{"compound": "HgRb2S2", "space_group": "I4/mmm", "method": "HSE06 hybrid DFT", "calculated Eg [eV]": 3.04}
{"compound": "MnNbSb", "space_group": "F-43m", "method": "DFT (PBE)", "calculated Eg [eV]": 0.00}
{"compound": "TiCu3NaS4", "space_group": "P-43m", "method": "DD-r2SCANH with spin-orbit coupling", "calculated Eg [eV]": 3.01}
{"compound": "AuSr2LiP2", "space_group": "Pmma", "method": "HSE06 hybrid DFT", "calculated Eg [eV]": 0.74}
{"compound": "LaB4N5", "space_group": "P21", "method": "HSE06 hybrid DFT", "calculated Eg [eV]": 3.54}
{"compound": "fergusonite NbYO4", "method": "DD-r2SCANH with spin-orbit coupling", "calculated Eg [eV]": 6.11, "experimental value": "band gap 4.4 eV (transmittance)"}
{"compound": "Li3Lu3W2O12", "space_group": "Ia-3d", "method": "HSE06 hybrid DFT", "calculated Eg [eV]": 4.78}
{"compound": "NbLaN2I2", "space_group": "I4mm", "method": "r2SCAN+rVV10", "calculated Eg [eV]": 1.11}
{"compound": "CaCO3", "space_group": "R32", "method": "HSE06 hybrid DFT", "calculated Eg [eV]": 7.05}
{"compound": "AgVO3", "space_group": "R-3", "method": "r2SCAN meta-GGA", "calculated Eg [eV]": 1.65}
{"compound": "Ag2BaAs2", "space_group": "I4/mmm", "method": "r2SCAN+rVV10", "calculated Eg [eV]": 0.00}
{"compound": "PdAg2Br6", "space_group": "Fddd", "method": "HSE06 hybrid DFT", "calculated Eg [eV]": 0.50}
{"compound": "BaBiO3", "space_group": "I4/m", "method": "HSE06 hybrid DFT", "calculated Eg [eV]": 0.63}
{"compound": "BeSb2", "space_group": "P-3m1", "method": "r2SCAN meta-GGA", "calculated Eg [eV]": 0.00}
{"compound": "LaB3O6", "space_group": "C2/c", "method": "HSE06 hybrid DFT", "calculated Eg [eV]": 7.46}
{"compound": "NbAgO3", "space_group": "R3c", "method": "HSE06 hybrid DFT", "calculated Eg [eV]": 3.49, "experimental value": "NbAgO3 (phase not stated): band gap 2.8 eV (approximate)"}
{"compound": "HgTlLi3Se3", "space_group": "P2221", "method": "HSE06 hybrid DFT", "calculated Eg [eV]": 1.62}
{"compound": "Sr2SiSe4", "space_group": "Ama2", "method": "DD-RSH-CAM with spin-orbit coupling", "calculated Eg [eV]": 4.02}
{"compound": "RuAlCaBaO6", "space_group": "P1", "method": "r2SCAN meta-GGA", "calculated Eg [eV]": 0.80}
{"compound": "ZnLi2SiSe4", "space_group": "Pna21", "method": "HSEsol", "calculated Eg [eV]": 3.62}
{"compound": "FeCaIO6", "space_group": "P312", "method": "r2SCAN meta-GGA", "calculated Eg [eV]": 1.59}
{"compound": "Ir2TaGdSb2", "space_group": "I-42d", "method": "r2SCAN meta-GGA", "calculated Eg [eV]": 1.11}
{"compound": "S4Br8B2", "space_group": "C2", "method": "r2SCAN+D4", "calculated Eg [eV]": 1.97}
{"compound": "SrLu2O2F4", "space_group": "Pm", "method": "HSE06 hybrid DFT", "calculated Eg [eV]": 5.14}